MgZrSb (P4/nmm) by HSE → average volume per atom 23.1 Å³/atom
MgSc2Ag intermetallic (Fm-3m, cubic) by r2SCAN+SOC → average volume per atom 21.3 Å³/atom
AlB2 (P6/mmm), +1% uniaxial strain along [0001] by GGA-PBEsol → average volume per atom 8.5 Å³/atom
SrSiO3 (R-3, rhombohedral) by LC-ωPBE+SOC → average volume per atom 11.5 Å³/atom; vs measured: SrSiO3 (C2/c): volume = 14.92 Å³/atom (293 K, diffraction)
sodium silver chloride Na2AgCl3 (Immm, orthorhombic), ε_biax = +1% in the (001) plane by r2SCAN+rVV10 → average volume per atom 21.5 Å³/atom
In6P5As (C222, orthorhombic) by GFN1-xTB (tight binding) → average volume per atom 26.8 Å³/atom
rubidium sodium zinc selenide RbNaZnSe2 (I-4m2, tetragonal) by mBEEF → average volume per atom 27.6 Å³/atom
CsRbGeCl4 (I4mm, tetragonal) by PET-MAD-S 1.6 (machine-learned potential) → average volume per atom 33.0 Å³/atom